First-principles data

BiSbTe3 in R3m | r2SCAN+rVV10 | magnetic moment: 0.00 Bohr magnetons per atom
Ti6Sn5 in P63/mmc | DFT (LDA) | volume: 18.2 Å3/atom [measured: volume 19.04 Å³/atom (diffraction)]
Ge: germanium with 2 C and 1 N added, and 4 Ge removed, in charge state −1, structure 7f9fb6 | DFT (r2SCAN) | total energy change from the initial state: -0.64 eV
Sr<sub>2</sub>GaSbO<sub>6</sub> in Fm-3m | DFT (r2SCAN) | magnetic moment: 0.00 Bohr magnetons per atom
Sc<sub>2</sub>ZrTiN<sub>4</sub> in I4/mmm | DFT (r2SCAN) | E<sub>f</sub>: -2.06 eV per atom
Ru: the Ru(0001) surface with 1 C, 2 N and 2 H added, structure 47ab8d | PBEsol | total energy change from the initial state: -0.25 eV
La<sub>2</sub>AgAu in Fm-3m, (110) face | DFT-PBE | WF: 2.85 eV
F–Si(NH)–NH–Si–F dimers at +0.5% strain | DFT-PBE | ΔE(strain + steric): 0.65 eV per dimer | ionisation energy: 5.15 eV
VNi<sub>2</sub>Pd<sub>4</sub>Pt<sub>3</sub> in P4/mmm | DFT (r2SCAN) | mass per unit volume: 13.92 g/cm^3 | decomposition energy (negative if stable): 26 meV/atom | cohesive energy: 4.95 eV per atom | electronic DOS g(E<sub>F</sub>): 0.98 per eV per atom
H<sub>3</sub>CO–Si(O)(O)–Si–Cl surface dimer at −0.5% strain | DFT-PBE | ΔE(strain + steric): 0.75 eV per dimer | ionisation energy: 4.49 eV
BaLaAu in Cmcm | DFT-PBE | magnetic moment: 0.00 Bohr magnetons per atom
SrCeN2 in R-3m | hybrid DFT (HSE06) | E<sub>f</sub>: -1.15 eV per atom
Li<sub>2</sub>Ac<sub>3</sub>Rh<sub>7</sub> in Cm, (110) face | DFT (r2SCAN) | surface energy σ: 1.26 J/m²
HgCd2F6 in P-3m1 | r2SCAN+rVV10 | conduction-band effective mass: 0.43 m₀
Ca<sub>2</sub>P<sub>2</sub>S<sub>6</sub> in P2<sub>1</sub>/c | r2SCAN+rVV10 | magnetic moment: 0.00 Bohr magnetons per atom
SnF<sub>4</sub> in I4/mmm | QSGW with the vertex | QP energy gap at the vertex-corrected QSGW level: 8.70 eV | minimum direct band gap from QSGW with vertex corrections: 8.88 eV